First-principles data

α-beryllium hydride by MS2 → elastic constant C33 96.0 GPa, elastic constant C44 33.8 GPa, elastic constant C66 25.3 GPa
Mn2SiO4 in Pnma by MS2 (remark: in its own antiferromagnetic order) → net moment 0.00 μB per atom
alpha-KHF2 in I4/mcm by vdW-DF3-opt2 → energy of formation -2.38 eV per atom [experimental value: formation enthalpy -927.8 kJ/mol (298.15 K, evaluated thermochemical table)]
wurtzite CdS in P63mc by revTPSS → energy of formation -0.58 eV per atom [experimental value: formation enthalpy -34.5 kcal/mol, or -0.748 eV/atom (α, wurtzite, 298 K)]
Fe2Ge3 in P-4c2, no. 116 by BEEF-vdW → volume 14.1 Å³ per atom
alpha-iron tetraphosphide in P2_1/c, no. 14 by rev-vdW-DF2 → lattice constant a 4.616 Å, lattice constant b 13.676 Å, lattice constant c 7.004 Å, cell angle β 101.55 degrees
Sn2K2S5 in C2/c, no. 15 by r²SCAN → lattice constant a 11.137 Å, lattice constant b 7.843 Å, lattice constant c 11.696 Å, cell angle β 108.30 degrees
α-ThSi2-type lanthanum disilicide by rVV10 → lattice constant a 4.377 Å, lattice constant c 13.935 Å [experimental value: a = 4.281, c = 13.75 Å (diffraction)]
calcite calcium carbonate in R-3c, no. 167 by r²SCAN → lattice constant a 4.997 Å, lattice constant c 16.972 Å [experimental value: a = 4.995, c = 17.081 Å (calcite, powder, precipitated at 25 C, no additive, XRD)]
alpha-beryllium chloride in Ibam, no. 72 by r2SCAN+D4 → lattice constant a 5.231 Å, lattice constant b 9.808 Å, lattice constant c 5.210 Å [experimental value: a = 5.285, b = 9.807, c = 5.227 Å (diffraction, on the paper's own axes)]
lanthanum tetraboride in P4/mbm, no. 127 by r²SCAN → energy of formation -0.63 eV per atom
CeRh3 in Pm-3m by RPBE → net moment 0.00 μB per atom
LuLa3Se6 in Pnnm, no. 58, on the r2SCAN+rVV10 structure by LC-ωPBE → calculated band gap 5.37 eV [experimental value: band gap 1.26 eV (powder, diffuse reflectance)]
Heusler InMnNi2 by rev-vdW-DF2 → volume 13.6 Å³ per atom [experimental value: volume 14.01 Å³/atom (diffraction)]
Ta4CaO11 in P6_322, no. 182, on the r2SCAN structure by DD-RSH-CAM with spin-orbit coupling → calculated band gap 6.10 eV [experimental value: band gap 4.5 eV (optical transmission)]
antifluorite rubidium sulfide in Fm-3m, no. 225, on the r2SCAN+rVV10 structure by diffusion Monte Carlo → cohesive energy 2.74 eV per atom [experimental value: cohesive energy 2.75 eV per atom (heats of formation)]